At the LDA level, rhombohedral CSY2 (R3m, rhombohedral) ((11-20) in-plane biaxial strain of -0.75%) shows a calculated direct gap Eg,dir of 0.246 eV. At the PBEsol level, InAl2BAs4 (P3m1) shows a minimum optical phonon frequency ω_min at the Γ point (imaginary modes negative) of 40.39 cm-1. According to r2SCAN+rVV10, trigonal MoS3TeZr (P3m1, trigonal) has a formation energy from the elements of -1.0 eV atom⁻¹. According to HSEsol+SOC, Rh2CuGe (Fm-3m) has a calculated energy gap of 0.0 eV. At the LDA level, rhombohedral CrSiTe3 (R-3, rhombohedral) shows a max. atomic spin moment ms of 2.841 μ_B. Measurements on CrSiTe3 (R-3) find an ordered moment of 2.86 μB (layered rhombohedral, single crystal, for Cr, 2 K, dc magnetization). At the PET-OMAD-S (machine-learned potential) level, trigonal ordered ZnS0.5Se0.5 (P3m1, trigonal) ((0001) in-plane biaxial strain of +0.5%) shows a strain energy of 0.456 meV/atom and an average in-plane stress (tensile positive) of 0.703 GPa. At the r2SCAN level, monoclinic Au2BiGe2Sb (Pm, monoclinic) shows an average volume per atom of 23 Å³ per atom. According to PET-MAD-S 1.6 (machine-learned potential), tetragonal Al4Ir5Zn (P4/mmm, tetragonal) has a minimum optical phonon frequency ω_min at the Γ point (imaginary modes negative) of 62.39 cm-1. According to LDA, rhombohedral VWZr2 (R-3m, rhombohedral) has a net magnetization of 0.0 Bohr magnetons per atom. At the SG4 level, tetragonal B2Co2La (I4/mmm, tetragonal) (at a pressure of 12 GPa) shows a density of states N(E) averaged over approximately EF ± 0.2 eV of 0.405 states/eV per atom, a Drude ħω_p (rms average over x, y and z) of 4.272 eV, a Drude ħω_p (ab-plane component) of 3.651 eV, a ħω_p,c of 5.301 eV, a (ρλ)_avg over directions of 12.45 10⁻¹⁶ Ω m² and a ρ0λ within the basal plane of 16.60 10⁻¹⁶ Ω m². According to PET-OMat-S (machine-learned potential), orthorhombic ordered LaHf0.5Zr0.5Ge (Immm, orthorhombic) has a shear modulus (VRH average) of 21.62 GPa, a Young's modulus (Voigt–Reuss–Hill average) of 58.00 GPa, a νH of 0.341, a vL (polycrystal) of 3.451 km s⁻¹, a transverse elastic wave velocity in the polycrystal of 1.694 km s⁻¹ and an elastic Debye temperature θD of 192.5 K. According to r2SCAN, orthorhombic AsSc4Te3 (Cmmm, orthorhombic) (at the lattice parameters of La4AsTe3) has a density of states N(E) averaged over approximately EF ± 0.2 eV of 0.847 states/eV per atom.